Calculated properties

GLLB-SC gives ordered Hg₀.₅Zn₀.₅S (space group P3m1) an electron effective mass of 0.12 m0. PBE predicts that the (001) surface of Cu4TiS4 (space group I-42m) (16.0 Å film) has an average nearest-neighbor distance ⟨d_NN⟩ of 2.309 Å, a slab thickness d between the centres of the outermost atoms of 13.48 Å and a closest atom–atom distance of 2.249 Å. PBE predicts that the (11-20) surface of Ti2CN (space group R-3m) (6.1 Å film) has a surface energy σ of 3.12 J/m^2. PBEsol gives V substituting for Cd in MgCdTe2 (space group R3m) (under +0.75% of biaxial strain in the (0001) plane ({111} on the underlying cubic axes), 25% V) a net spin magnetization integrated over the cell of 3 μB and a maximum site-projected spin moment of 2.496 μB. PBE gives TiTaSi₄(010) (space group P2₁/m) (7.2 Å slab) a surface energy σ of 1.40 J/m^2. PBEsol gives Cu2InGaTe4 (space group I-4) a calculated maximum gap around the Fermi energy of 0.229 eV and a calculated occupied-unoccupied gap of 0.229 eV. Experiment gives Cu2InGaTe4 (alloy, I-42d) a band gap of 1.27 eV (film, optical absorption). PBEsol gives F_O in IrO₂ (space group P4₂/mnm) (1-in-16 replacement) a ΔE_sub of 0.55 eV. WC gives Sn_In in Y₂InN₃ (space group I4/mmm) (1-in-5 replacement) a calculated maximum gap around the Fermi energy of 0.722 eV and a calculated occupied-unoccupied gap of 0.000 eV.